AlB2-type MgB2 (P6/mmm) / PBE / bulk modulus 148 GPa; vs observed: bulk modulus = 147.2 GPa
ScAl₃C₃ (No. 194) / PET-MAD-S 1.6 (machine-learned potential) / bulk modulus 153 GPa
Pd6Ge2Si (P-6) / PET-OMat-S (machine-learned potential) / bulk modulus 150 GPa
WMo₂N₃ (No. 36) / PET-OMAD-S (machine-learned potential) / bulk modulus 353 GPa
In₂Al₅PAs₆ (No. 8) / PET-OMAD-S+D3(BJ) (machine-learned potential) / bulk modulus 70 GPa
NiPd (No. 123), ordered, space group P4/mmm, 22% unlike pairs / MEAM (force field) / bulk modulus 188 GPa
Mn₆Mg₂CN (No. 123) / PET-OMat-S (machine-learned potential) / bulk modulus 97 GPa
Ag₂ClI (No. 166) / GFN1-xTB (tight binding) / bulk modulus 55 GPa
AsAl₂BN₄ (No. 6) / PET-OMat-S (machine-learned potential) / bulk modulus 178 GPa
lead(II) selenide (No. 225), at the lattice parameters of SnSe / LDA / bulk modulus 74 GPa; vs observed: PbSe (rock salt, Fm-3m): bulk modulus = 47.9 GPa (298 K, high-pressure neutron powder diffraction)
Al₄P₃N (No. 215) / LDA / bulk modulus 108 GPa
InBPAs (No. 160) / LDA / bulk modulus 87 GPa
Li₂NbOsO₆ (No. 148) / MACE-MPA-0 (machine-learned potential) / bulk modulus 129 GPa
Hg₃Se₂Te (No. 156) / Stillinger-Weber (force field) / bulk modulus 47 GPa
CoPtSi2 (Pm) / PET-OMat-S (machine-learned potential) / bulk modulus 183 GPa
L12 PtNi₃, at the lattice parameters of PtCu₃ / PET-OMat-S (machine-learned potential) / bulk modulus 148 GPa
α-germanium / LDA / bulk modulus 73 GPa; vs observed: bulk modulus = 74.9 GPa (diamond, 0 K)
Al2AsSb (P3m1) / PET-OMAD-S+D3(BJ) (machine-learned potential) / bulk modulus 62 GPa
nickel dibromide (No. 164) / rev-vdW-DF2 / bulk modulus 27 GPa; vs observed: NiBr2 (R-3m): bulk modulus = 26.8 GPa
Sc₇AlN₈ (No. 12) / MACE-MPA-0 (machine-learned potential) / bulk modulus 205 GPa
trilithium bismuthide (No. 194) / LDA / bulk modulus 29 GPa
Lu₂CaS₄ (No. 227) / PBE / bulk modulus 61 GPa
CdZn3STe3 (Pm) / Stillinger-Weber (force field) / bulk modulus 60 GPa
W₆PtAl (No. 200) / MACE-MPA-0 (machine-learned potential) / bulk modulus 326 GPa